Within r²SCAN, FeIr5 (Cmmm) is found to have a maximum local magnetic moment of 3.19 Bohr magnetons, a magnetic polarization J of 0.00 T, an abs(P(EF)) of 0.00 % and an energy by which FM order is favored over the best competing order of -102 meV per magnetic atom.
Ta2VC3 (C2/m) was studied in r²SCAN, where its maximum local magnetic moment equals 0.83 Bohr magnetons, its magnetic polarization J equals 0.00 T, its abs(P(EF)) equals 0.00 % and its energy by which FM order is favored over the best competing order equals -27 meV per magnetic atom.
rhombohedral Ho3VO6 (R-3, rhombohedral) was studied in r²SCAN (remark: 4f moments left out; the magnetic order is undecided), where its maximum local magnetic moment equals 1.58 Bohr magnetons, its magnetic polarization J equals 0.18 T and its energy by which FM order is favored over the best competing order equals 0.0 meV per magnetic atom.
Within r²SCAN, tetragonal Ti2NbHg (P4/mmm, tetragonal) is found to have a maximum local magnetic moment of 0.85 Bohr magnetons, a magnetic polarization J of 0.00 T, an abs(P(EF)) of 0.00 % and an energy by which FM order is favored over the best competing order of -18 meV per magnetic atom.
Within r2SCAN+rVV10, Ba5Bi3O11 (Amm2) is found to have a maximum local magnetic moment of 0.15 Bohr magnetons, a magnetic polarization J of 0.00 T, an abs(P(EF)) of 0.00 % and an energy by which FM order is favored over the best competing order of -7 meV per magnetic atom.
tetragonal MnZn2Ga (P4/mmm, tetragonal) was studied in r²SCAN (remark: the magnetic order is undecided), where its maximum local magnetic moment equals 3.42 Bohr magnetons, its magnetic polarization J equals 0.65 T, its abs(P(EF)) equals 14 % and its energy by which FM order is favored over the best competing order equals 3 meV per magnetic atom.
monoclinic V5Se4 (C2/m, monoclinic) was studied in r²SCAN, where its maximum local magnetic moment equals 2.17 Bohr magnetons, its magnetic polarization J equals 0.00 T and its abs(P(EF)) equals 0.00 %.
Within r²SCAN, monoclinic Sc2Mn3Al (C2, monoclinic) is found to have a maximum local magnetic moment of 3.63 Bohr magnetons, a magnetic polarization J of 0.00 T, an abs(P(EF)) of 0.00 % and an energy by which FM order is favored over the best competing order of -103 meV per magnetic atom.
Within r2SCAN+U, orthorhombic MgFeAl6Si2O12(BO3)2 (Pmc21, orthorhombic) is found to have a maximum local magnetic moment of 3.39 Bohr magnetons, a magnetic polarization J of 0.00 T and an energy by which FM order is favored over the best competing order of -1 meV per magnetic atom.
hexagonal CrCoGe (P63/mmc, hexagonal) was studied in r²SCAN, where its maximum local magnetic moment equals 2.91 Bohr magnetons, its magnetic polarization J equals 0.00 T, its abs(P(EF)) equals 0.00 % and its energy by which FM order is favored over the best competing order equals -146 meV per magnetic atom.
Within r²SCAN, cubic Ti3InN (Pm-3m, cubic) is found to have a maximum local magnetic moment of 0.38 Bohr magnetons, a magnetic polarization J of 0.00 T, an abs(P(EF)) of 0.00 % and an energy by which FM order is favored over the best competing order of -14 meV per magnetic atom.
Within r2SCAN+U, triclinic Li5Ni2(PO4)3 (P-1, triclinic) is found to have a maximum local magnetic moment of 1.74 Bohr magnetons, a magnetic polarization J of 0.00 T and an energy by which FM order is favored over the best competing order of -1 meV per magnetic atom.
In the lab, TmCrO3 (Pnma) shows an ordered moment of 2.58 μB (for Cr, 4.2 K). Within r2SCAN+U, TmCrO3 (Pnma) (remark: 4f moments left out) is found to have a maximum local magnetic moment of 2.37 Bohr magnetons, a magnetic polarization J of 0.00 T and an energy by which FM order is favored over the best competing order of -20 meV per magnetic atom.
Within r²SCAN, rhombohedral Lu2Co3Al (R-3m, rhombohedral) (remark: the magnetic order is undecided) is found to have a maximum local magnetic moment of 1.61 Bohr magnetons, a magnetic polarization J of 0.48 T, an abs(P(EF)) of 28 % and an energy by which FM order is favored over the best competing order of 2 meV per magnetic atom.
rhombohedral ordered Ba0.2Sr0.8 (R-3m, rhombohedral) was studied in r²SCAN, where its maximum local magnetic moment equals 0.33 Bohr magnetons, its magnetic polarization J equals 0.05 T and its abs(P(EF)) equals 27 %.
Within GGA-PBEsol, hexagonal Co13Pt3 (P-6m2, hexagonal) is found to have a maximum local magnetic moment of 1.75 Bohr magnetons, a magnetic polarization J of 1.46 T, an abs(P(EF)) of 67 % and an energy by which FM order is favored over the best competing order of 207 meV per magnetic atom.
Within r²SCAN, tetragonal Ta2Ni9Cu (P4/mmm, tetragonal) (remark: the magnetic order is undecided) is found to have a maximum local magnetic moment of 0.31 Bohr magnetons, a magnetic polarization J of 0.04 T, an abs(P(EF)) of 55 % and an energy by which FM order is favored over the best competing order of 0.0 meV per magnetic atom.
triclinic Fe7Ti5O18 (P1, triclinic) was studied in r2SCAN+U+rVV10, where its maximum local magnetic moment equals 3.90 Bohr magnetons, its magnetic polarization J equals 0.15 T and its energy by which FM order is favored over the best competing order equals -56 meV per magnetic atom.
tetragonal ZnCo3Fe8O16 (P-4m2, tetragonal) was studied in r2SCAN+U, where its maximum local magnetic moment equals 4.01 Bohr magnetons, its magnetic polarization J equals 1.20 T and its energy by which FM order is favored over the best competing order equals -77 meV per magnetic atom.
Within r2SCAN+U, natrochalcite-type NaNi2H3S2O10 (remark: the magnetic order is undecided) is found to have a maximum local magnetic moment of 1.71 Bohr magnetons, a magnetic polarization J of 0.26 T and an energy by which FM order is favored over the best competing order of 0.0 meV per magnetic atom.
orthorhombic LiY2Ti2O5S2 (Immm, orthorhombic) was studied in r²SCAN (remark: the magnetic order is undecided), where its maximum local magnetic moment equals 0.27 Bohr magnetons, its magnetic polarization J equals 0.05 T, its abs(P(EF)) equals 36 % and its energy by which FM order is favored over the best competing order equals 0.0 meV per magnetic atom.
Within r²SCAN, Fe3Pd4 (C2/m) is found to have a maximum local magnetic moment of 3.29 Bohr magnetons, a magnetic polarization J of 1.26 T, an abs(P(EF)) of 54 % and an energy by which FM order is favored over the best competing order of 19 meV per magnetic atom.
tetragonal Ti5Ru (P4/mmm, tetragonal) was studied in r²SCAN, where its maximum local magnetic moment equals 0.92 Bohr magnetons, its magnetic polarization J equals 0.00 T, its abs(P(EF)) equals 0.00 % and its energy by which FM order is favored over the best competing order equals -44 meV per magnetic atom.
Within r²SCAN, Co8Pt3 (C2/m) is found to have a maximum local magnetic moment of 2.09 Bohr magnetons, a magnetic polarization J of 1.42 T, an abs(P(EF)) of 71 % and an energy by which FM order is favored over the best competing order of 63 meV per magnetic atom.
In experiments on Ni (Fm-3m), the ordered moment is 0.6 μB (for Ni, reduced to saturation at 0 K) and the saturation magnetisation is 0.61 T (fcc, 290 K). cubic nickel (Fm-3m, cubic) was studied in GGA-PBEsol, where its maximum local magnetic moment equals 0.67 Bohr magnetons, its magnetic polarization J equals 0.71 T, its abs(P(EF)) equals 80 % and its energy by which FM order is favored over the best competing order equals 55 meV per magnetic atom.
rhombohedral Sc6SbO12 (R-3, rhombohedral) was studied in r²SCAN (remark: the magnetic order is undecided), where its maximum local magnetic moment equals 0.11 Bohr magnetons, its magnetic polarization J equals 0.05 T, its abs(P(EF)) equals 93 % and its energy by which FM order is favored over the best competing order equals 3 meV per magnetic atom.
rhombohedral LiBa2Pd (R3m, rhombohedral) was studied in r2SCAN+rVV10 (remark: the magnetic order is undecided), where its maximum local magnetic moment equals 0.03 Bohr magnetons, its magnetic polarization J equals 0.01 T and its abs(P(EF)) equals 21 %.
monoclinic nickel ultraphosphate (P21/c, monoclinic) was studied in r2SCAN+U (remark: the magnetic order is undecided), where its maximum local magnetic moment equals 1.75 Bohr magnetons, its magnetic polarization J equals 0.11 T and its energy by which FM order is favored over the best competing order equals 0.0 meV per magnetic atom.
hexagonal TiVSnC (P63mc, hexagonal) was studied in r2SCAN+rVV10 (remark: the magnetic order is undecided), where its maximum local magnetic moment equals 0.44 Bohr magnetons, its magnetic polarization J equals 0.00 T, its abs(P(EF)) equals 0.00 % and its energy by which FM order is favored over the best competing order equals -1 meV per magnetic atom.
Within r²SCAN, trigonal Hf4CN (P-3m1, trigonal) (remark: the magnetic order is undecided) is found to have a maximum local magnetic moment of 0.04 Bohr magnetons, a magnetic polarization J of 0.07 T and an abs(P(EF)) of 1 %.
monoclinic Fe8Ga2Ge (C2/m, monoclinic) was studied in r²SCAN, where its maximum local magnetic moment equals 2.73 Bohr magnetons, its magnetic polarization J equals 1.77 T, its abs(P(EF)) equals 31 % and its energy by which FM order is favored over the best competing order equals 55 meV per magnetic atom.
Within r²SCAN, hexagonal LuNi5 (P6/mmm, hexagonal) is found to have a maximum local magnetic moment of 0.52 Bohr magnetons, a magnetic polarization J of 0.29 T, an abs(P(EF)) of 52 % and an energy by which FM order is favored over the best competing order of 26 meV per magnetic atom.